Computed values

At the PBE+D3(BJ) level, trigonal TaSbCl (P3m1) (at p = 2 GPa) shows a computed band gap of 0.0 eV.

At the PBE level, CoCu5 (P4/mmm) shows a computed band gap of 0.0 eV.

At the r2SCAN level, tetragonal ordered Hf0.5Zr0.5N (P4/nmm) shows a computed band gap of 0.0 eV.

At the PBE level, tetragonal MgVPCl (P4/mmm) (-2.25% biaxial strain parallel to (001), zero out-of-plane strain) shows a computed band gap of 0.0 eV.

At the PBE0@PBE level, Na2BiSbO6 (R3) (-0.5% biaxial strain in the (0001) plane) shows a computed band gap of 4.0 eV.

According to PBE0@PBE, monoclinic SnMgGe2N4 (Cm) has a computed band gap of 2.2 eV.

According to r2SCAN, rhombohedral ScGaO3 (R32) ((0001) plane strained biaxially by +2.4%) has a computed band gap of 4.1 eV.

At the HSE06@PBE level, K2AgGaF6 (Fm-3m) (on the lattice of K2AgInF6) shows a computed band gap of 4.3 eV.

According to vdW-DF-C09, InGaN2 (Ima2) has a computed band gap of 0.2 eV. When In0.5Ga0.5N (alloy, wurtzite, P63mc) is measured, the band gap is 1.75 eV (film, 295 K, optical absorption).

According to PBE0@PBE, monoclinic ZrSi2N4 (Cc) (using the GeSi2N4 cell parameters) has a computed band gap of 3.9 eV.

According to GW (G0W0@PBE), rutile titanium dioxide (P42/mnm) (uniaxial ε_[001] = +2.4%, ε⊥ = 0) has a computed band gap of 2.9 eV. In experiments on unstrained TiO2 (rutile, P42/mnm), the band gap is 3.03 eV.

According to PBEsol, cubic ordered Si0.375Ge0.625 (P-43m) has a computed band gap of 0.3 eV.

At the PBE0@PBE level, InAlN2 (P3m1) shows a computed band gap of 2.7 eV. In experiments on Al0.5In0.5N (alloy, wurtzite, P63mc), the optical gap is 2.56 eV (film, sputtered on sapphire, degenerate n-type 10^20-10^21 cm-3, Burstein-Moss shifted).

At the r2SCAN level, tetragonal ordered Ba0.5Sr0.5Mo0.5W0.5O4 (I-4) shows a computed band gap of 4.4 eV.

According to r2SCAN, TiSiC2 (P3m1) (P3m1 order with 25% unlike pairs) has a computed band gap of 1.3 eV.

According to PBE, orthorhombic HfMoCo2Si2 (Pmc21) ((001) plane strained biaxially by +1.5%) has a computed band gap of 0.0 eV.